formula	symmetry	case	observed	method	remark	volume per atom [Å³/atom]
β-Sb2Te3	-	-	Sb2Te3 (R-3m): volume = 31.24 Å³/atom (diffraction)	PBE+D3(BJ)	-	30.8
In4N3F3	C2	-	-	LDA	-	13.8
In3Al2As3Bi2	R3m	-	-	PBE	-	31.0
Au2 Nd1 Si2	#139	-	volume = 18.63 Å³/atom (diffraction)	MACE-MPA-0 (machine-learned potential)	not the ground state	19.5
Y-124 (Ba2YCu4O8)	-	-	volume = 13.47 Å³/atom (diffraction)	PBE	-	13.8
corundum-type Ti2O3	#167	-	volume = 10.44 Å³/atom (diffraction)	PBEsol	-	10.2
Co3 N4	#227	-	-	PBEsol	-	8.5
NaCl-type KBr	-	at 1 GPa	KBr (Fm-3m) at ambient pressure: volume = 35.94 Å³/atom (diffraction)	MACE-MPA-0 (machine-learned potential)	-	35.4
InTe	Fm-3m	at 1 GPa	InTe (Fm-3m) at ambient pressure: volume = 29.22 Å³/atom (diffraction)	SevenNet-0 (machine-learned potential)	-	30.5
Ge5 Si2 Sn3	#160	+1.6% uniaxial strain along [0001]	-	PBE	-	27.0
O6 Sn1 Sr2 Ti1	#123	-	-	AM05	-	12.7
Mg1 Sn1	#225	-	-	r2SCAN	-	26.1
Mg1 Pt1 Se2	#12	-	-	PET-MAD-S 1.6 (machine-learned potential)	-	21.0
Ti2CoCu	P21/m	-	-	r2SCAN	-	13.8
Al1 Ga1 N2	#156	-	-	PBE	-	11.2
Ge1 Pd3 Si2 Ti3	#189	-3.6% biaxial strain in the (0001) plane	-	PET-OMat-S (machine-learned potential)	-	14.9
C15 ZrMo2	Fd-3m	-	volume = 18.36 Å³/atom (diffraction)	r2SCAN	-	18.2
trigonal LiNbO3	-	started as Cc	volume = 10.62 Å³/atom (300 K, diffraction)	PBE	-	10.9
Ge2 Lu1	#65	-	-	rev-vdW-DF2	doubtful: the cell isn't fully relaxed	20.3
marcasite-type FeSe2	#58	-1% biaxial strain in the (010) plane	unstrained FeSe2 (Pnnm): volume = 16.58 Å³/atom (diffraction)	WC	-	16.1
Ga4AlP4As	Imm2	+0.8% biaxial strain in the (001) plane	-	GFN1-xTB (tight binding)	-	22.6
BiSb3Te6	R3m	-	-	SevenNet-0+D3(BJ) (machine-learned potential)	-	31.9
C1 N1 V2	#123	-	-	PBE	-	8.9
In3AlSe4	I-42m	-	-	PET-OMat-S (machine-learned potential)	-	27.9
Bi2 Sc2 Te3	#166	-	-	LDA	-	29.5
N2 Na1 Ta1	#166	+3% biaxial strain in the (0001) plane	-	PET-OMat-S+D3(BJ) (machine-learned potential)	-	12.3
half-Heusler HfNiSn	-	-1.5% uniaxial strain along [111]	unstrained HfNiSn (F-43m): volume = 18.76 Å³/atom (diffraction)	PBE	-	18.9
Cu1 Zr1	#8	-	-	PBE	-	17.6
Ga1 N1	-	+1.2% biaxial strain in the (11-20) plane	unstrained Ga1 N1 (P63mc): volume = 11.52 Å³/atom (diffraction)	PET-OMat-S (machine-learned potential)	-	12.0
Ba1 Ca1 O6 Sn2	#6	-	-	rigid-ion Morse (force field)	doubtful	13.5
Ca1 O6 Sn2 Sr1	#123	-	-	PBEsol	-	13.2
In6P5Sb	Cm	-0.5% uniaxial strain along [100]	-	GFN1-xTB (tight binding)	-	27.6